When hexagonal vanadium disilicide is calculated with r²SCAN (remark: without LO-TO splitting), the top optical phonon is 429 cm-1. We ran PBEsol on BaCu2TiO3Se [P1] (remark: without LO-TO splitting) and found that its top optical phonon is 693 cm-1. When Ge7C [Amm2] (-1.6% biaxial strain in the (001) plane) is calculated with PET-MAD-S 1.6 (machine-learned potential) (remark: without LO-TO splitting), the top optical phonon is 554 cm-1. We ran rVV10 on GeBiTe2Se [C2] (remark: without LO-TO splitting) and found that its top optical phonon is 272 cm-1. We ran PBEsol on CuBS2 [I-42d] (+1% uniaxial strain along [110]) (remark: without LO-TO splitting) and found that its top optical phonon is 661 cm-1. We ran r²SCAN on copper bismuth oxide (Bi2CuO4) [P4/ncc] (remark: not the ground state; without LO-TO splitting) and found that its top optical phonon is 585 cm-1. Experimentally, Bi2CuO4 (P4/ncc) has a highest zone-centre phonon of 589 cm⁻¹ (film, 700 nm, 295 K, Raman). When La4Se3SCl4 [Pm] (-1.2% biaxial strain in the (001) plane) is calculated with r²SCAN (remark: without LO-TO splitting), the top optical phonon is 247 cm-1. We ran HSE06 on CSi3 [P-6m2] (+1.5% biaxial strain in the (0001) plane) (remark: without LO-TO splitting) and found that its top optical phonon is 782 cm-1. We ran r²SCAN on SrPtGa3 [I4mm] (at 5 GPa) (remark: without LO-TO splitting) and found that its top optical phonon is 222 cm-1. We ran PBEsol on Mg2La3Ga [Cmmm] (remark: without LO-TO splitting) and found that its top optical phonon is 213 cm-1. When RbInSe [Cmcm] is calculated with vdW-DF2 (remark: without LO-TO splitting), the top optical phonon is 157 cm-1. When GaAlAsSb [Pmc21] (+1% biaxial strain in the (100) plane, other dimensions held) is calculated with PET-MAD-S 1.6+D3(BJ) (machine-learned potential) (remark: without LO-TO splitting), the top optical phonon is 352 cm-1. We ran PET-OMat-S (machine-learned potential) on LaPt4Al3 [R-3m] (+2.25% biaxial strain in the (11-20) plane) (remark: without LO-TO splitting) and found that its top optical phonon is 315 cm-1. We ran SevenNet-l3i5 (machine-learned potential) on MgHfN2 [R-3m] (at 7.5 GPa) (remark: without LO-TO splitting) and found that its top optical phonon is 663 cm-1. When BaMgCd [P-6m2] is calculated with PET-OMAD-S (machine-learned potential) (remark: without LO-TO splitting), the top optical phonon is 177 cm-1. We ran r²SCAN+D3(BJ) on LuScTe2BrCl [Pmm2] (+3% biaxial strain in the (001) plane, other dimensions held) (remark: without LO-TO splitting) and found that its top optical phonon is 261 cm-1. When YCuSn [P63mc] is calculated with HISS (remark: without LO-TO splitting), the top optical phonon is 203 cm-1. We ran HSE06 on Ca5Pd [P-62m] (remark: without LO-TO splitting) and found that its top optical phonon is 202 cm-1. When Rb2SF4Br2 [I4/mmm] (on the lattice of Rb2SeF4Br2) is calculated with r²SCAN (remark: without LO-TO splitting), the top optical phonon is 475 cm-1. We ran r²SCAN on MgMoRh2 [P4/mmm] (remark: without LO-TO splitting) and found that its top optical phonon is 295 cm-1. When SnPbGe2Si8 [P1] (-1.2% biaxial strain in the (010) plane) is calculated with r²SCAN (remark: without LO-TO splitting), the top optical phonon is 514 cm-1. When Mg3TaN3 [Cmcm] (+1% biaxial strain in the (100) plane) is calculated with r²SCAN (remark: without LO-TO splitting), the top optical phonon is 863 cm-1. When Ag3Zn [I4/mmm] is calculated with PBEsol (remark: without LO-TO splitting), the top optical phonon is 178 cm-1. When In3Ga3Sb4As2 [P3m1] is calculated with PET-MAD-S 1.6+D3(BJ) (machine-learned potential) (remark: without LO-TO splitting), the top optical phonon is 232 cm-1.